Calculated properties

crystal	space group	system	method	remark	result	experimental value
SnNi2Co2U	Imm2, orthorhombic	under biaxial strain of +3.6% in the (100) plane	GGA-PBEsol	-	strain energy 26.08 meV per atom; half-trace of the in-plane stress tensor (compression negative) 8.296 GPa	-
YbPd2Pt	P4/mmm	-1.6% biaxial strain in the (001) plane	HSE	doubtful: the average over energy may be far from the value at the Fermi level itself, and can even change the other way	DOS near E_F (about ±0.2 eV) 1.094 states/eV per atom	-
Al2S3 (aluminium sulphide)	I4_1md, tetragonal	-	HSE	-	elastic stiffness coefficient c33 58.64 GPa; elastic stiffness coefficient c44 22.96 GPa; Poisson's ratio ν_H in the Hill approximation 0.237; polycrystalline longitudinal elastic wave velocity v_l 5.465 km s⁻¹; v_t (polycrystal) 3.209 km s⁻¹; Debye characteristic temperature from elastic data 367.0 K	-
SnPd3	P6_3/mmc, hexagonal	-	revTPSS	-	volume 15.6 Å^3/atom	SnPd3 (Pm-3m): volume = 15.71 Å³/atom (diffraction)
Pt2Mg	Fd-3m, cubic	cell parameters taken from MgNi2	LAK	-	DOS near E_F (about ±0.2 eV) 0.528 states/eV per atom	-
FeTl2BiO6	R3, rhombohedral	-	DFT-LDA	not the ground state	highest spin magnetic moment among all atomic sites 3.790 μB	-
V7Cu	I4/mmm	-	OFR2	-	DOS near E_F (about ±0.2 eV) 1.185 states/eV per atom	-
In5GaSb5As	P3m1	+0.75% biaxial strain in the (0001) plane	PET-OMAD-S+D3(BJ) (machine-learned potential)	-	strain energy 1.022 meV per atom; half-trace of the in-plane stress tensor (compression negative) 0.697 GPa	-
MoWSe4	P-6m2, hexagonal	ordering with P-6m2 symmetry, 0% of pairs unlike	Hartree-Fock	-	theoretical VBM–CBM gap 6.03 eV	Mo0.5W0.5Se2 (monolayer, P63/mmc): optical gap = 1.57 eV (monolayer, 300 K, photoluminescence)
Ga2AgS3Cl	Cm, monoclinic	-	AK13	doubtful	hole effective mass m_h* harmonically averaged over directions 1.063 m0	-
TiVCr	Imma	-	MACE-MPA-0 (machine-learned potential)	-	volume 14.4 Å^3/atom	-
Ce2HfO6	P-3m1	-3% uniaxial strain along [0001], other dimensions held	r²SCAN	-	⟨d_NN⟩ 2.213 Å; minimum distance from O to its nearest neighbors 2.077 Å; maximum distance from O to its first-shell neighbors 2.680 Å	-
Al3PSeS2	Cm, monoclinic	-	rev-vdW-DF2	-	theoretical VBM–CBM gap 1.38 eV	-
Na2FeC5N6H4O3	Pnnm, orthorhombic	under biaxial strain of -3% in the (001) plane	r²SCAN	without LO-TO splitting	highest optical phonon frequency at Γ 3792 cm^-1	unstrained Na2FeC5N6H4O3 (Pnnm): highest zone-centre phonon = 3630 cm⁻¹ (FTIR)
WAlO4	Pmmm	-	GGA-PBEsol	-	DOS near E_F (about ±0.4 eV) 0.203 states/eV per atom	-
Zr2SeS	Ama2, orthorhombic	-	r²SCAN	doubtful: it includes the strain energy of another functional's geometry	energy relative to the ordered Imma structure -7.804 meV per atom	-